DFT results

## HgPt₂S₃ (mercury platinum sulfide) (space group No. 166)
r2SCAN+rVV10 results
mean atomic volume: 22.9 Å³/atom

## Mg₄HfTa₇N₁₂ (magnesium hafnium tantalum nitride) (space group No. 162)
DFT-r2SCAN results
mean atomic volume: 10.3 Å³/atom

## FeTe2 (space group Pa-3)
DFT-r2SCAN results
mean atomic volume: 24.7 Å³/atom
expt.: FeTe2 (Pnnm): volume 21.44 Å³/atom (diffraction)

## NiCa₁₆Si₇O₃₂ (space group No. 1)
DFT-r2SCAN results
mean atomic volume: 12.4 Å³/atom

## Hg5Ga2Se8 (space group I-4m2)
r2SCAN+rVV10 results
mean atomic volume: 27.1 Å³/atom

## ZnTl₂SiTe₄ (space group No. 121)
r2SCAN+rVV10 results
mean atomic volume: 30.2 Å³/atom

## Ba₂GeS₄ (space group No. 62)
DFT-r2SCAN results
mean atomic volume: 27.5 Å³/atom
expt.: volume 26.92 Å³/atom (diffraction)

## face-centered cubic Li
DFT-r2SCAN results
mean atomic volume: 21.0 Å³/atom
expt.: volume 21.35 Å³/atom (diffraction)